## N2 Rb1 V1 (Fd-3m)
vdW-DF3-opt2 results
K0: 110 GPa

## Al2 As1 Ga3 Sb4 (Imm2), ε_[010] = -1.5%, uniaxial
DFT (r2SCAN) results
E(ε) − E(0): 1.840 meV atom⁻¹
uniaxial stress (tension positive): -1.428 GPa

## Nb1 Ta2 W2 (I4mm)
DFT (PBEsol) results
ρλ perpendicular to the c-axis: 5.601 10⁻¹⁶ Ω m²
ρλ along the c-axis: 8.876 10⁻¹⁶ Ω m²
Voigt-Reuss-Hill Poisson ratio ν_VRH: 0.374
aggregate compressional wave velocity VP: 4.496 km s⁻¹
vt (polycrystal): 2.017 km s⁻¹
Debye temperature from elastic constants: 265.0 K

## Au1 Pd1 Pt10 (C2/m)
DFT (r2SCAN) results
K0: 252 GPa

## rock salt CaO (Fm-3m), (110) plane strained biaxially by +2%, remaining dimensions unchanged
BLYP+D3 results
E(ε) − E(0): 9.252 meV atom⁻¹
average in-plane stress (tensile positive): 5.118 GPa

## N4 Ru1 Ta3 (P-6m2)
SCAN results
remark: doubtful: it includes the strain energy of another functional's geometry
formation energy from the elements: -0.70 eV/atom

## Cs1 S2 Sb1 (R3m)
MN12-SX results
computed energy gap: 1.39 eV

## Al1 Ga1 O3 (Cm)
DFT (r2SCAN) results
cell volume per atom: 13.2 A^3/atom

## N4 Nb1 W2 Zr1 (Pmm2)
DFT (PBEsol) results
lowest Γ-point phonon frequency excluding acoustic modes (imaginary reported as negative): 144.4 cm^-1
electron-phonon interaction constant lambda: 0.339
mean free path le of conduction electrons at room temperature: 6.397 nm

## O1 Ti3 (R-3c)
MACE-MPA-0 (machine-learned potential) results
formation energy from the elements: -1.45 eV/atom

## Hg6 S1 Te5 (C222)
Stillinger-Weber (force field) results
remark: without LO-TO splitting
highest Γ-point phonon frequency: 321 cm^-1

## Ba2YO4 (I4/mmm)
SevenNet-0 (machine-learned potential) results
remark: without LO-TO splitting
highest Γ-point phonon frequency: 467 cm^-1

## Ca1 Sc1 Zn4 (Pmmm)
DFT (PBEsol) results
remark: without LO-TO splitting
highest Γ-point phonon frequency: 236 cm^-1

## Br5 Ca2 I1 K2 (Amm2)
DFT (PBEsol) results
⟨ε∞⟩: 3.246
static refractive index n(0) averaged over directions: 1.802

## Ba2 Br7 Ca2 I1 (Cm)
r2SCAN+D3(BJ) results
reciprocal of the direction-averaged inverse hole effective mass: 1.373 m_0

## B2 CoSi, (001) plane strained biaxially by -2.25%, remaining dimensions unchanged
DFT (PBEsol) results
DOS near EF (about ±0.2 eV): 0.831 states/eV per atom
average Fermi velocity: 2.756 10⁵ m/s
spin polarisation of the electronic states near the Fermi level: -46.20 %
maximum spin magnetic moment on a single atom: 0.411 μB
E(ε) − E(0): 13.95 meV atom⁻¹
average in-plane stress (tensile positive): -10.64 GPa

## Ge1 O8 Si1 Sn2 (Cmm2)
DFT (PBEsol) results
reciprocal of the direction-averaged inverse hole effective mass: 1.480 m_0
Hill shear modulus: 116.7 GPa
isotropic Young's modulus in the Voigt–Reuss–Hill (VRH) scheme: 296.9 GPa
Voigt-Reuss-Hill Poisson ratio ν_VRH: 0.272
aggregate compressional wave velocity VP: 7.724 km s⁻¹

## Ga1 In1 S3 (P6₃/mmc)
vdW-DF3-opt2 results
Hill shear modulus: 25.41 GPa
isotropic Young's modulus in the Voigt–Reuss–Hill (VRH) scheme: 68.50 GPa
C11: 104.8 GPa
C12: 77.75 GPa
C13: 43.45 GPa
C33: 136.0 GPa

## Cr1 Hf2 Mn3 (R-3m)
DFT (r2SCAN) results
remark: doubtful
DOS near EF (about ±0.2 eV): 0.618 states/eV per atom
spin polarisation of the electronic states near the Fermi level: 2.06 %
maximum spin magnetic moment on a single atom: 2.749 μB

## NaAgO2 (C2/c)
hybrid DFT (HSE06) results
computed minimum direct band gap: 3.181 eV

## Bi1 Cl1 Sr2 (R-3m)
AM05 results
cell volume per atom: 34.7 A^3/atom

## Pb1 Se4 Sn3 (Cmmm)
MACE-MPA-0 (machine-learned potential) results
maximum zone-centre vibrational frequency of the computational cell: 141.4 cm^-1

## 2H-MoTe₂ (P6₃/mmc), ε_[1-100] = -1%, uniaxial
DFT (LDA) results
cell volume per atom: 23.9 A^3/atom
experiment: unstrained MoTe2 (P63/mmc): volume 24.96 Å³/atom (diffraction)

## alpha-AgGaO₂, ε_[11-20] = -1%, uniaxial
PET-OMAD-S (machine-learned potential) results
cell volume per atom: 11.9 A^3/atom
experiment: unstrained AgGaO2 (Pna21): volume 13.59 Å³/atom (293 K, diffraction)

## monoclinic AlNbO₄
DFT (r2SCAN) results
mean nearest-neighbour (NN) distance of aluminum for a coordination number of 6: 1.910 Å

## Al4Se3O2 (C2/m)
hybrid DFT (HSE06) results
cell volume per atom: 16.2 A^3/atom

## CuNiSn (P42/mmc)
hybrid DFT (HSE06) results
formation energy from the elements: -0.12 eV/atom

## Hf2 S1 Se5 Zr1 (P3m1), ε_[11-20] = -1%, uniaxial
DFT (r2SCAN) results
computed minimum direct band gap: 1.156 eV

## CdHg2Zn2S5 (R3m)
AM05 results
conduction-band effective mass: 0.08 m_0

## Cu1 La1 O1 (P4/nmm)
DFT (LDA) results
DOS near EF (about ±0.2 eV): 0.228 states/eV per atom

## Ge1 O2 (Fddd)
rigid-ion Morse (force field) results
cell volume per atom: 10.2 A^3/atom
experiment: Ge1 O2 (P42/mnm): volume 9.26 Å³/atom (diffraction)

## Al4 Sc1 Ti2 (I4/mmm)
r2SCAN+rVV10 results
formation energy from the elements: -0.45 eV/atom